| Compound | Symmetry | System | Functional | Remark | Computed bandgap energy [eV] | expt. |
|---|---|---|---|---|---|---|
| indium gallium oxide (InGaO₃) | Cm | biaxially strained by +3% in the (100) plane | HSE06@PBE | - | 2.34 | unstrained InGaO3 (β-Ga2O3 type, C2/m): band gap 3.3 eV (approximate) |
| scandium aluminum gallium nitride (Sc₄AlGaN₆) | C2/m | biaxially strained by +1.6% in the (001) plane | PBEsol0 | - | 2.38 | - |
| Al₄Te₂SeS | P3m1 | biaxially strained by +0.8% in the (0001) plane | PBE0@PBE | - | 2.15 | - |
| tantalum niobium selenide (TaNbSe₅) | Cm | uniaxially strained by +3% along [001] | HSE06@PBE | - | 0.97 | - |
| GeSi5 | I-4m2 | - | HSE06@PBE | - | 1.13 | - |
| B2 thorium monophosphide | - | - | r2SCAN+D3(BJ)-ATM | - | 0.00 | ThP (rocksalt, Fm-3m): band gap 0 eV (metallic, no gap) |
| In₂SeS | P3̄m1 | - | HSE06+D3(BJ)-ATM | - | 1.34 | - |
| cubic zirconia | - | - | PBE | - | 3.40 | band gap 5.8 eV (cubic fluorite, indirect) |
| tin silicide (SnSi₃) | P4̄m2 | - | LDA | doubtful: the gap is so narrow that the bands may be crossed or inverted | 0.10 | - |
| MgZrN2 | R-3m | - | LDA | - | 0.99 | - |
| Pb2HfTiO6 | P4/mmm | at 2 GPa | HSE06 | - | 2.83 | - |
| wurtzite mercury telluride | - | at 0.5 GPa | WC | - | 0.00 | HgTe (phase not stated) at ambient pressure: band gap 0.0 eV (zero-gap material) |
| HZO | P4̄m2 | under uniaxial strain of -1.5% in the [001] direction, other dimensions fixed | GW (G0W0 from PBE) | - | 5.72 | - |
| CuPt-ordered Ga2PAs | R3m | - | HSEsol | - | 1.54 | Ga2PAs (alloy, F-43m): band gap 2.0 eV (300 K) |
| hafnium titanium silicide (HfTi₇Si₈) | Pmmm | uniaxially strained by +0.8% along [010] | PBEsol | - | 0.00 | - |
| rock-salt aluminum nitride | - | uniaxially strained by +2% along [111] | PBE | - | 4.23 | unstrained AlN (P63mc): band gap 6.0 eV (direct) |
| NaCl-type magnesium telluride | - | at 3 GPa | r2SCAN0 | - | 2.15 | MgTe (F-43m) at ambient pressure: band gap 3.5 eV (quoted in the Experimental column of Table 1) |
| cubic SrTiO3 | Pm-3m | +2% biaxial strain in the (001) plane | GW (G0W0 from LDA) | - | 3.23 | unstrained SrTiO3 (Pm-3m): band gap 3.2 eV (298 K) |
| yttrium scandium indium nitride (YSc₂InN₄) | I4̄m2 | - | PBEsol | - | 0.67 | - |
| rock-salt strontium sulfide | - | - | LDA | - | 2.31 | band gap 4.3 eV (rock salt, indirect) |
| HfGeO4 | Cmmm | - | SCAN | - | 1.95 | - |
| rock-salt TiN | Fm-3m | -1.5% biaxial strain in the (110) plane | PBEsol | - | 0.00 | unstrained TiN (rock-salt (B1), Fm-3m): band gap 0 eV (a metal, no gap) |
| KAsO2 | R-3m | - | PW91 | - | 0.47 | - |
| InGa₂As₂Sb | P3m1 | (0001) biaxial strain, ε_∥ = +4.5%, ε_⊥ = 0 | PBEsol | - | 0.00 | - |